Calculated properties

compound, symmetry, case, method, remark, result, expt.
trigonal LiAcSbH, P3m1, -, DFT-r2SCAN, -, volume per atom 21.3 Å³/atom, -
monoclinic Nb-Al compound NbAl, P2₁/m, -, DFT-PBEsol, without LO-TO splitting, highest Γ-point phonon frequency 344 cm-1, -
AgZn2BO4, I-42m, -, DFT-HSE06, -, calculated Eg (direct) 3.093 eV, -
Ni2In-type Zr₂Al, -, -, PET-MAD-S 1.6 (machine-learned potential), -, volume per atom 20.6 Å³/atom, -
alpha-quartz silica, P3₂21, uniaxially strained by +1% along [0001], GAM, -, volume per atom 13.1 Å³/atom, "unstrained SiO2 (P3221): volume 12.58 Å³/atom (298 K, diffraction)"
BaAu2Ge2, I4/mmm, -, DFT-PBEsol, -, volume per atom 22.2 Å³/atom, -
orthorhombic Si₄CGe₃, Amm2, pressurized to 6 GPa, DFT-r2SCAN, -, cell length a 3.669 Å; b 7.322 Å; c 10.39 Å; density ρ 4.072 g/cm³; mean nearest-neighbour distance 2.129 Å; smallest first-neighbour distance of silicon 1.945 Å, -
trigonal scandium zirconium tin nitride (ScZrSnN), P-3m1, -, HSE12+SOC, -, calculated VBM–CBM gap 0.00 eV, -
tetragonal ordered Hf₀.₅Zr₁.₅Hg, P4mm, -, DFT-r2SCAN, -, calculated VBM–CBM gap 0.00 eV, -
monoclinic Rb₄HFBr₂, P2/m, -, DFT-HSE06, -, calculated VBM–CBM gap 4.71 eV, -
PbMg3TeSSe2, Cm, -, WC, -, direction-averaged hole mass mh (harmonic mean) 0.651 mₑ, -
NiSe2, P-3m1, +2.4% biaxial strain in the (0001) plane, rVV10, -, lowest optical-branch frequency at the BZ center (negative for an imaginary mode) 105.3 cm-1, -